Computed values

Heusler VNi2Sn (space group Fm-3m, No. 225) / PET-OMat-S (machine-learned potential) (remark: without LO-TO splitting) / top zone-centre optical mode 200 1/cm
Ba2WO5 (space group Pnma, No. 62), under uniaxial strain of +3.6% in the [100] direction / r2SCAN meta-GGA (remark: without LO-TO splitting) / top zone-centre optical mode 839 1/cm
Mg3Cd3Se5Te (space group P3m1, No. 156), under uniaxial strain of -0.8% in the [0001] direction / HSE06 hybrid DFT (remark: without LO-TO splitting) / top zone-centre optical mode 312 1/cm
K2AlO2F (space group P-3m1, No. 164) / PET-OMat-S (machine-learned potential) (remark: without LO-TO splitting) / top zone-centre optical mode 634 1/cm
BaAgBi (space group P63/mmc) / r2SCAN meta-GGA (remark: without LO-TO splitting) / top zone-centre optical mode 121 1/cm
Cu3Ag (space group P-6m2) / HISS (remark: without LO-TO splitting) / top zone-centre optical mode 219 1/cm
ZrFeNiSi2 (space group I-4m2, No. 119) / optPBE-vdW (remark: without LO-TO splitting) / top zone-centre optical mode 485 1/cm
Sn3GeS2Se6 (space group P3m1, No. 156), +1.6% biaxial strain parallel to (0001), zero out-of-plane strain / MACE-MPA-0+D3(BJ) (machine-learned potential) (remark: without LO-TO splitting) / top zone-centre optical mode 300 1/cm
AgCu8 (space group I4/mmm, No. 139) / GFN1-xTB (tight binding) (remark: without LO-TO splitting) / top zone-centre optical mode 155 1/cm
Cd2MgSe3 (space group Imm2, No. 44) / GGA-PBEsol (remark: without LO-TO splitting) / top zone-centre optical mode 277 1/cm
delafossite AgAlO2 (space group R-3m) / PET-OMAD-S (machine-learned potential) (remark: without LO-TO splitting) / top zone-centre optical mode 683 1/cm [measured: highest zone-centre phonon 711 cm⁻¹ (3-layer polytype, powder, Raman)]
BaPtAs2 (space group Cmcm, No. 63) / r2SCAN meta-GGA (remark: without LO-TO splitting) / top zone-centre optical mode 197 1/cm
rutile SnO2 (space group P42/mnm, No. 136), +0.75% biaxial strain parallel to (100) / GGA-PBEsol (remark: without LO-TO splitting) / top zone-centre optical mode 727 1/cm [measured: unstrained SnO2 (rutile (cassiterite), P42/mnm): highest zone-centre phonon 773 cm⁻¹ (Raman)]
ScIn2S4Br (space group C2/m), on the lattice of ScBi2S4Br / PET-MAD-S 1.6 (machine-learned potential) (remark: without LO-TO splitting) / top zone-centre optical mode 291 1/cm
HfZrCo4 (space group F-43m, No. 216) / MACE-MPA-0 (machine-learned potential) (remark: without LO-TO splitting) / top zone-centre optical mode 291 1/cm
MgAlGaSnAs4 (space group I-4), at 1 GPa / HISS (remark: without LO-TO splitting) / top zone-centre optical mode 353 1/cm
Ba2GaO3Cl (space group P4/nmm, No. 129) / GGA-PBEsol (remark: without LO-TO splitting) / top zone-centre optical mode 590 1/cm
Sc3Ni2Zn (space group P4/mmm, No. 123), +1.2% biaxial strain parallel to (100) / GGA-PBEsol (remark: without LO-TO splitting) / top zone-centre optical mode 265 1/cm
Cu4Sb (space group I4/m, No. 87) / SOGGA (remark: without LO-TO splitting) / top zone-centre optical mode 199 1/cm
CuAg4Sn (space group C2/m, No. 12) / r2SCAN meta-GGA (remark: without LO-TO splitting) / top zone-centre optical mode 169 1/cm
W3TaN4 (space group Pm, No. 6) / GGA-PBEsol (remark: without LO-TO splitting) / top zone-centre optical mode 752 1/cm
TiZrTaSe6 (space group P3m1, No. 156), -0.75% biaxial strain parallel to (0001) / r2SCAN+rVV10 (remark: without LO-TO splitting) / top zone-centre optical mode 309 1/cm
Cd2SnSe2S2 (space group Fmm2) / GGA-PBEsol (remark: without LO-TO splitting) / top zone-centre optical mode 330 1/cm
PtNiAl2 (space group Fm-3m, No. 225) / PET-OMAD-S (machine-learned potential) (remark: without LO-TO splitting) / top zone-centre optical mode 317 1/cm
Cs2K2ZnAs2 (space group R-3m, No. 166) / SevenNet-0 (machine-learned potential) (remark: without LO-TO splitting) / top zone-centre optical mode 302 1/cm
RbKO2 (space group C2/c, No. 15), under uniaxial strain of +1.5% in the [001] direction / r2SCAN meta-GGA (remark: without LO-TO splitting) / top zone-centre optical mode 834 1/cm
Ga2TeSe (space group P-6m2, No. 187), [11-20] axis strained by +2.4%, remaining dimensions unchanged / r2SCAN+D3(BJ) (remark: without LO-TO splitting) / top zone-centre optical mode 295 1/cm
CuIn (space group P63/mmc) / GGA-PBEsol (remark: without LO-TO splitting) / top zone-centre optical mode 244 1/cm
Sn3SeTe2 (space group P3m1) / GGA-PBEsol (remark: without LO-TO splitting) / top zone-centre optical mode 142 1/cm
LaFe2SiP (space group I4mm, No. 107) / r2SCAN meta-GGA (remark: without LO-TO splitting) / top zone-centre optical mode 425 1/cm
In5Sb3S3 (space group Pmm2, No. 25), using the In5Sb3Se3 cell parameters / PET-OMat-S (machine-learned potential) (remark: without LO-TO splitting) / top zone-centre optical mode 338 1/cm
YScCu2Ga2 (space group P-3m1, No. 164), at 9 GPa / r2SCAN meta-GGA (remark: without LO-TO splitting) / top zone-centre optical mode 272 1/cm